Relaxed structures from a DFT study of GaSb (F-43m) with Ca on 3.12% of the Ga sites (5.5×10²⁰ cm⁻³); periodic array of neutral dopants, at the undoped r2SCAN+rVV10 lattice

They can include metastable forms, forms that only their symmetry keeps from distorting, and reference structures, such as a clean host or a free molecule. Many lattices were held, and may come from another functional.

A doped cell (1 Ca, 31 Ga and 32 Sb atoms), relaxed in r2SCAN on the undoped crystal's lattice:
64
Lattice="12.2093 0 0 0 12.2093 0 0 0 12.2093" pbc="T T T"
Ga 3.05 3.07 0.059
Ga 3.132 9.082 0.082
Ga 9.145 9.161 0.057
Sb 1.535 1.54 1.542
Sb 7.643 1.523 1.521
Sb 4.611 4.595 1.525
Sb 10.688 4.572 1.521
Sb 7.618 7.603 1.524
Sb 10.691 10.681 1.518
Sb 1.5 7.625 1.552
Sb 4.585 10.716 1.555
Ga 0.015 3.04 3.037
Ga 6.113 3.048 3.046
Ga 3.065 6.105 3.048
Ga 9.163 6.101 3.047
Ga 6.108 9.149 3.047
Ga 9.188 12.192 3.022
Ga 3.05 0.06 3.075
Ga 12.153 9.161 3.065
Sb 1.547 4.549 4.547
Sb 7.671 10.668 4.539
Sb 4.611 1.529 4.594
Sb 10.689 1.523 4.567
Sb 7.636 4.576 4.573
Sb 4.574 7.639 4.586
Sb 10.685 7.603 4.591
Sb 1.529 10.679 4.561
Ga 0.011 6.049 6.045
Ga 6.168 12.2 6.041
Ga 3.064 3.05 6.105
Ga 9.163 3.048 6.096
Ga 6.108 6.104 6.101
Ga 9.162 9.149 6.102
Ga 3.044 9.167 6.114
Ga 0.009 12.202 6.091
Sb 7.615 1.529 7.598
Sb 1.498 1.554 7.625
Sb 4.573 4.59 7.637
Sb 10.684 4.595 7.598
Sb 1.497 7.571 7.569
Sb 7.623 7.639 7.635
Sb 4.645 10.713 7.565
Sb 10.654 10.716 7.624
Ga 3.134 0.081 9.075
Ga 6.104 3.05 9.146
Ga 9.161 6.105 9.145
Ga 12.127 9.082 9.077
Ga 9.135 0.06 9.159
Ga 12.15 3.07 9.159
Ga 3.042 6.116 9.167
Ga 6.095 9.167 9.165
Sb 2.149 10.061 10.061
Sb 10.668 1.54 10.674
Sb 4.584 1.554 10.712
Sb 7.662 4.549 10.662
Sb 1.53 4.56 10.679
Sb 4.64 7.571 10.712
Sb 10.657 7.625 10.71
Sb 7.649 10.679 10.68
Ca 0.445 11.802 11.765
Ga 9.173 3.04 12.194
Ga 6.164 6.049 12.198
Ga 0.01 6.093 12.199
Ga 6.118 12.202 12.2

A doped cell (1 Ca, 31 Ga and 32 Sb atoms), relaxed in r2SCAN on the undoped crystal's lattice:
64
Lattice="12.2093 0 0 0 12.2093 0 0 0 12.2093" pbc="T T T"
Ca 0 0 0
Ga 6.105 0 0
Ga 3.096 3.096 0.016
Ga 0 6.105 0
Ga 6.105 6.105 0
Ga 9.114 9.114 0.016
Sb 7.635 1.525 1.525
Sb 4.608 4.608 1.53
Sb 10.684 4.574 1.525
Sb 1.525 7.635 1.525
Sb 7.601 7.601 1.53
Sb 4.574 10.684 1.525
Sb 1.687 1.687 1.687
Sb 10.522 10.522 1.687
Ga 6.107 3.049 3.049
Ga 3.049 6.107 3.049
Ga 9.16 6.103 3.049
Ga 6.103 9.16 3.049
Ga 3.096 0.016 3.096
Ga 0.016 3.096 3.096
Ga 12.193 9.114 3.096
Ga 9.114 12.193 3.096
Sb 4.608 1.53 4.608
Sb 10.684 1.525 4.574
Sb 1.53 4.608 4.608
Sb 7.633 4.577 4.577
Sb 4.577 7.633 4.577
Sb 10.679 7.601 4.608
Sb 1.525 10.684 4.574
Sb 7.601 10.679 4.608
Ga 0 0 6.105
Ga 6.105 0 6.105
Ga 3.049 3.049 6.107
Ga 9.16 3.049 6.103
Ga 0 6.105 6.105
Ga 6.105 6.105 6.105
Ga 3.049 9.16 6.103
Ga 9.16 9.16 6.107
Sb 1.525 1.525 7.635
Sb 7.601 1.53 7.601
Sb 4.577 4.577 7.633
Sb 10.679 4.608 7.601
Sb 1.53 7.601 7.601
Sb 7.633 7.633 7.633
Sb 4.608 10.679 7.601
Sb 10.684 10.684 7.635
Ga 9.114 0.016 9.114
Ga 12.193 3.096 9.114
Ga 0.016 9.114 9.114
Ga 3.096 12.193 9.114
Ga 6.103 3.049 9.16
Ga 3.049 6.103 9.16
Ga 9.16 6.107 9.16
Ga 6.107 9.16 9.16
Sb 10.522 1.687 10.522
Sb 1.687 10.522 10.522
Sb 4.574 1.525 10.684
Sb 1.525 4.574 10.684
Sb 7.601 4.608 10.679
Sb 4.608 7.601 10.679
Sb 10.684 7.635 10.684
Sb 7.635 10.684 10.684
Ga 9.114 3.096 12.193
Ga 3.096 9.114 12.193

A doped cell (1 Ca, 31 Ga and 32 Sb atoms), relaxed in r2SCAN on the undoped crystal's lattice:
64
Lattice="12.2093 0 0 0 12.2093 0 0 0 12.2093" pbc="T T T"
Ga 6.161 6.047 0.016
Ca 1.286 10.922 1.286
Sb 7.633 1.549 1.506
Sb 1.478 1.649 1.477
Sb 4.577 4.603 1.53
Sb 10.659 4.577 1.506
Sb 7.606 7.631 1.53
Sb 1.498 7.665 1.498
Sb 4.544 10.709 1.498
Sb 10.559 10.731 1.478
Ga 6.112 3.07 3.038
Ga 3.036 6.141 3.037
Ga 9.138 6.096 3.039
Ga 6.068 9.171 3.036
Ga 9.108 -0.001 3.061
Ga 3.102 0.22 3.103
Ga 0.002 3.103 3.06
Ga 11.987 9.106 3.103
Sb 1.497 10.711 4.544
Sb 10.674 1.537 4.554
Sb 1.531 4.604 4.58
Sb 7.631 4.576 4.583
Sb 4.573 7.636 4.571
Sb 7.604 10.678 4.578
Sb 4.667 1.573 4.668
Sb 10.636 7.541 4.669
Ga 12.189 0.019 6.103
Ga 9.162 3.046 6.112
Ga 3.039 3.071 6.115
Ga 6.102 6.105 6.103
Ga 3.037 9.171 6.065
Ga 9.136 9.169 6.114
Ga 0.013 6.046 6.163
Ga 6.161 12.194 6.162
Sb 1.505 1.549 7.633
Sb 4.584 4.577 7.634
Sb 1.53 7.631 7.604
Sb 7.633 7.622 7.633
Sb 4.578 10.676 7.604
Sb 10.657 10.704 7.632
Sb 7.679 1.519 7.679
Sb 10.689 4.527 7.681
Ga 3.038 6.097 9.138
Ga -0.001 9.15 9.105
Ga 6.114 9.17 9.138
Ga 3.061 12.207 9.106
Ga 6.114 3.046 9.164
Ga 9.162 6.094 9.165
Ga 9.263 0.084 9.264
Ga 12.127 2.945 9.264
Sb 4.669 7.541 10.636
Sb 1.477 10.731 10.559
Sb 4.554 1.535 10.673
Sb 7.68 4.528 10.693
Sb 1.504 4.577 10.659
Sb 10.673 7.656 10.672
Sb 7.632 10.705 10.658
Sb 10.933 1.276 10.932
Ga 3.102 9.106 11.986
Ga 9.265 2.944 12.128
Ga 6.103 0.019 12.191
Ga 3.059 3.102 12.207
Ga 12.188 6.107 12.19
Ga 9.107 9.15 12.207
